Calculated properties

Experiment gives AsMnNa (P4/nmm) a volume of 20.87 Å³/atom (diffraction). When AsMnNa (#129) is calculated with r2SCAN meta-GGA, the mean atomic volume is 20.4 Å^3/atom.
We ran r2SCAN+U on YMnF6 (C2/c) and found that its mean atomic volume is 13.1 Å^3/atom.
We ran r2SCAN+rVV10 on NbVO4F2 (P1) and found that its mean atomic volume is 12.6 Å^3/atom.
When zinc-blende BeSe (F-43m) is calculated with r2SCAN meta-GGA, the mean atomic volume is 17.2 Å^3/atom.
We ran r2SCAN meta-GGA on SrCu3SbO5 (P1) and found that its mean atomic volume is 13.2 Å^3/atom.
When Mn₂Na₃P₃ (#2) is calculated with r2SCAN meta-GGA, the mean atomic volume is 19.6 Å^3/atom.
Measurements on SiO2 (P41212) find a volume of 14.27 Å³/atom (296 K, diffraction). We ran PBE0 on α-cristobalite SiO2 (P41212) and found that its mean atomic volume is 15.2 Å^3/atom.
We ran r2SCAN+rVV10 on OsSe₆ (#147) and found that its mean atomic volume is 23.5 Å^3/atom.
When CaCu4O3 (Ima2) is calculated with r2SCAN meta-GGA, the mean atomic volume is 12.6 Å^3/atom.
We ran r2SCAN meta-GGA on ZnCrN2 (Pna21) and found that its mean atomic volume is 11.2 Å^3/atom.
In experiments on Cs3F7Ni (P4/mbm), the volume is 19.42 Å³/atom (diffraction). We ran r2SCAN+U on Cs₃F₇Ni (#127) and found that its mean atomic volume is 19.3 Å^3/atom.
We ran r2SCAN meta-GGA on Rb3Hg3Cd (C2/m) and found that its mean atomic volume is 39.4 Å^3/atom.
When BC₂KO₆ (#5) is calculated with r2SCAN meta-GGA, the mean atomic volume is 12.1 Å^3/atom.
We ran r2SCAN+rVV10 on AuITaTe₄W (#12) (no spin) and found that its mean atomic volume is 28.2 Å^3/atom.
When LiMo₂O₄ (#9) is calculated with r2SCAN+U, the mean atomic volume is 11.9 Å^3/atom.
When CaNiO₄Sc (#13) is calculated with HSE06 hybrid DFT, the mean atomic volume is 12.6 Å^3/atom.